## Al2Ga4P3As3 in P1, triclinic, -3% uniaxial strain along [010], other dimensions held
r2SCAN results
calculated direct band gap: 1.853 eV

## TiS2 in P63mc, hexagonal, on the lattice of SnS2
optB86b-vdW results
reciprocal of the direction-averaged inverse hole effective mass: 0.732 m_0

## PtAg in P63/mmc, on the lattice of CoAg
LDA results
remark: doubtful
electronic density of states near the Fermi level (within about 0.2 eV): 0.334 states/eV per atom

## thenardite (Na2SO4) in Fddd, orthorhombic
SevenNet-0+D3(BJ) (machine-learned potential) results
V/N: 12.5 Å³ per atom
lab value: volume 12.67 Å³/atom (diffraction)

## Bi2RuAlO6 in Fm-3m
PBEsol results
V/N: 11.4 Å³ per atom

## Rb3Cl2I in P-6m2, hexagonal
LDA results
static εr: 5.1

## α-CdSO4 in Pmn21, orthorhombic, +2% biaxial strain in the (100) plane
PBE results
me*: 0.44 m_0

## B4 MgS
PET-OMat-S+D3(BJ) (machine-learned potential) results
V/N: 22.2 Å³ per atom
lab value: MgS (Fm-3m): volume 17.61 Å³/atom (diffraction)

## Mo2V2S7Te in P3m1, +1% biaxial strain in the (0001) plane
PBE+D3(BJ) results
lattice constant a: 3.221 Å
unit-cell parameter c: 23.81 Å
crystal density: 5.013 g/cm³
mean nearest-neighbour distance: 2.407 Å
minimum distance from Mo to its nearest neighbors: 2.383 Å
longest Mo–X distance (X = first-shell neighbor): 2.415 Å

## Sr3SnTi2O9 in P-3m1, trigonal
rigid-ion Morse (force field) results
lowest zone-centre optic mode frequency (negative when imaginary): 115.9 1/cm

## CsSnF3 in Pm-3m
r2SCAN results
Poisson's ratio νH in the Hill approximation: 0.335
polycrystalline longitudinal elastic wave velocity vl: 3.854 km/s
isotropic aggregate VS: 1.919 km/s
elastic Debye temperature θD: 231.7 K

## Li5CoO4 in Aea2, orthorhombic
PBE+U results
lattice constant a: 4.708 Å
length of lattice vector b: 8.777 Å
unit-cell parameter c: 9.409 Å

## WTiO4 in Cmmm, orthorhombic, -2% uniaxial strain along [100]
PBE results
lattice constant a: 6.551 Å
length of lattice vector b: 6.911 Å
unit-cell parameter c: 2.905 Å
crystal density: 7.466 g/cm³
mean nearest-neighbour distance: 1.977 Å
minimum distance from Ti to its nearest neighbors: 1.966 Å

## ordered Sb2S1.5Se1.5 in Pmc21, orthorhombic, +3.6% uniaxial strain along [001]
PBEsol+D3 results
calculated energy gap: 0.76 eV
lab value: Sb2S1.5Se1.5 (alloy, Pnma): band gap 1.33 eV (nanostructure, optical absorption)

## Al5B2P7 in Imm2
PBE results
me*: 0.35 m_0

## GaSb-I
AM05 results
V/N: 29.3 Å³ per atom

## In2B3N5 in Fmm2, orthorhombic, at 1.5 GPa
SCAN results
remark: doubtful
reciprocal of the direction-averaged inverse hole effective mass: 1.054 m_0

## hexagonal close-packed Cd
PBE results
V/N: 22.6 Å³ per atom
lab value: volume 21.59 Å³/atom (diffraction)

## GaAl2As3 in Imm2, orthorhombic, +3% biaxial strain in the (001) plane
rev-vdW-DF2 results
reciprocal of the direction-averaged inverse hole effective mass: 0.154 m_0

## ordered NbW0.5Mo0.5Se4 in Pmm2, orthorhombic, -2.25% uniaxial strain along [001], other dimensions held
PBE+D3(BJ) results
remark: doubtful: the average over energy may be far from the value at the Fermi level itself, and can even change the other way
electronic density of states near the Fermi level (within about 0.4 eV): 0.480 states/eV per atom

## Al6PAs2Sb3 in P3m1, trigonal
PET-OMat-S (machine-learned potential) results
formation energy from the elements: -0.28 eV per atom

## ZrHfGeN in R3m, rhombohedral, -3% uniaxial strain along [0001]
PBEsol results
remark: doubtful
ΔE vs. the undeformed cell: 6.068 meV per atom

## KAlRu2O6 in Imm2, orthorhombic, +0.5% biaxial strain in the (001) plane
LDA results
ΔE vs. the undeformed cell: 0.523 meV per atom
mean in-plane stress (negative in compression): 1.514 GPa

## Mo3TiS8 in P-6m2, hexagonal
r2SCAN+rVV10 results
electronic density of states near the Fermi level (within about 0.4 eV): 0.139 states/eV per atom